Crystal	Space group	Theory	Computed band gap [eV]	experimental value
hafnium disulfide	P2_1/c	HSE06@PBE	1.67	HfS2 (1T layered, P-3m1): band gap = 2.0 eV